{"formula": "SnS", "sg": "Pnma", "case": "+2% uniaxial strain along [001], other dimensions held", "xc": "GLLB-SC", "computed minimum direct band gap [eV]": 1.364, "measured": "unstrained SnS (alpha-SnS, orthorhombic Pnma): smallest direct gap = 1.3 eV (single crystal, 300 K, spectroscopic ellipsometry)"}
{"formula": "trigonal Se", "xc": "PBE+D3", "computed minimum direct band gap [eV]": 0.615, "measured": "smallest direct gap = 1.95 eV (at an unstated temperature)"}
{"formula": "GaInO3", "sg": "R-3", "case": "+1.6% strain along the [0001] axis, no transverse cell relaxation", "xc": "HSE06+D3(BJ)", "computed minimum direct band gap [eV]": 3.444, "measured": "unstrained GaInO3 (β-Ga2O3 type, C2/m): band gap = 3.3 eV (approximate)"}
{"formula": "Ge2Si3", "sg": "Imm2", "case": "+1% uniaxial strain along [001]", "xc": "DFT (r2SCAN)", "computed minimum direct band gap [eV]": 0.644}
{"formula": "HfZr4O10", "sg": "I4/m", "case": "+1.5% biaxial strain in the (100) plane", "xc": "hybrid DFT (HSE06)", "computed minimum direct band gap [eV]": 5.104}
{"formula": "wurtzite GaP", "xc": "DFT (r2SCAN)", "computed minimum direct band gap [eV]": 1.751, "measured": "GaP (wurtzite, P63mc): band gap = 2.13 eV (nanostructure, 4 K)"}
{"formula": "CdZnGeSiO6", "sg": "R3", "case": "under uniaxial strain of +3% in the [0001] direction", "xc": "PBEsol+D3(BJ)", "computed minimum direct band gap [eV]": 2.468}
{"formula": "ZnCaO2", "sg": "R-3m", "case": "P = 12 GPa", "xc": "DFT (r2SCAN)", "computed minimum direct band gap [eV]": 4.437}
{"formula": "CsPbBr2I", "sg": "Pmmm", "xc": "TPSS", "computed minimum direct band gap [eV]": 2.770}
{"formula": "WSnS3Se", "sg": "P3m1", "xc": "hybrid DFT (HSE06)", "remark": "doubtful: the step to a band edge, which was taken from another method's bands, may not hold here", "computed minimum direct band gap [eV]": 1.744}
{"formula": "MgZn2Se3", "sg": "P3m1", "xc": "mBJ", "computed minimum direct band gap [eV]": 2.974}
{"formula": "GaCuSeTe", "sg": "I2_12_12_1", "case": "biaxially strained by +3% in the (001) plane", "xc": "HSE06+D3(BJ)-ATM", "computed minimum direct band gap [eV]": 1.170, "measured": "GaCuSeTe (I-42d): band gap = 1.4 eV (film, optical transmittance and reflectance)"}
{"formula": "SiO2", "sg": "I41/amd", "case": "-1.6% uniaxial strain along [100]", "xc": "HSE06@PBE", "computed minimum direct band gap [eV]": 8.638, "measured": "unstrained SiO2 (P42/mnm): optical gap = 8.75 eV (single crystal, 290 K, optical absorption threshold)"}
{"formula": "Sc2InYO6", "sg": "R32", "case": "P = 16 GPa", "xc": "DFT-PBEsol", "computed minimum direct band gap [eV]": 2.326}
{"formula": "Zr2PbBaO6", "sg": "Amm2", "case": "biaxially strained by -1% in the (100) plane", "xc": "GLLB-SC", "computed minimum direct band gap [eV]": 6.360}
{"formula": "WZ AlAs", "xc": "DFT-PBE", "computed minimum direct band gap [eV]": 1.770, "measured": "AlAs (zincblende, F-43m): smallest direct gap = 3.14 eV (300 K, transmission)"}
{"formula": "K2Ca2AsBi", "sg": "P4mm", "case": "lattice fixed to that of K2Ca2AsSb", "xc": "GW (G0W0@PBE)", "computed minimum direct band gap [eV]": 1.474}
{"formula": "cubic double perovskite InAgCs2Br6", "case": "P = 1.5 GPa", "xc": "hybrid DFT (HSE06)", "computed minimum direct band gap [eV]": 1.134, "measured": "InAgCs2Br6 (Fm-3m) at ambient pressure: optical gap = 2.36 eV (powder, diffuse reflectance)"}
{"formula": "SnZrO4", "sg": "Cmmm", "case": "lattice fixed to that of GeSnO4", "xc": "HSEsol", "computed minimum direct band gap [eV]": 4.564}
{"formula": "GaS", "case": "isolated sheet, lattice fixed to that of GaSe", "xc": "HSE03", "computed minimum direct band gap [eV]": 2.118}
{"formula": "AlBN2", "sg": "P-4m2", "xc": "GW (G0W0@PBEsol)", "computed minimum direct band gap [eV]": 4.561}
{"formula": "cubic TiSrO3", "sg": "Pm-3m", "case": "biaxially strained by -3.6% in the (110) plane", "xc": "GW (G0W0@PBE)", "computed minimum direct band gap [eV]": 3.377, "measured": "unstrained TiSrO3 (cubic perovskite, Pm-3m): smallest direct gap = 3.77 eV (single crystal, 300 K, spectroscopic ellipsometry)"}
{"formula": "HfZr4S5Se5", "sg": "P3m1", "xc": "hybrid DFT (HSE06)", "computed minimum direct band gap [eV]": 1.501}
{"formula": "GaAl2B3N6", "sg": "Cm", "case": "-0.75% uniaxial strain along [010]", "xc": "PBE0@PBE", "computed minimum direct band gap [eV]": 4.197}
{"formula": "1T-HfS2", "sg": "P-3m1", "case": "+3% biaxial strain in the (0001) plane, other dimensions held", "xc": "PBE0", "computed minimum direct band gap [eV]": 3.327}
{"formula": "Al2GaInO6", "sg": "R3", "xc": "HSE06@PBE", "computed minimum direct band gap [eV]": 5.072}
{"formula": "defect chalcopyrite Ga2ZnS4", "sg": "I-4", "case": "+1% strain along the [100] axis, no transverse cell relaxation", "xc": "HSE06@PBE", "computed minimum direct band gap [eV]": 3.410}
{"formula": "GeSSe", "case": "isolated sheet", "xc": "hybrid DFT (HSE06)", "computed minimum direct band gap [eV]": 1.376}
{"formula": "GaCuSiO4", "sg": "Cc", "case": "(001) biaxial strain, ε_∥ = +3%, ε_⊥ = 0", "xc": "HSE06+D4", "computed minimum direct band gap [eV]": 2.104}
{"formula": "TiSiC2", "sg": "P3m1", "case": "-2% uniaxial strain along [0001]", "xc": "GW (G0W0@PBE)", "computed minimum direct band gap [eV]": 1.796}
{"formula": "AgAlO2", "sg": "R-3m", "xc": "DFT-PBEsol", "computed minimum direct band gap [eV]": 2.194}
{"formula": "zinc-blende SiGe", "sg": "F-43m", "xc": "DFT-PBEsol", "computed minimum direct band gap [eV]": 1.637}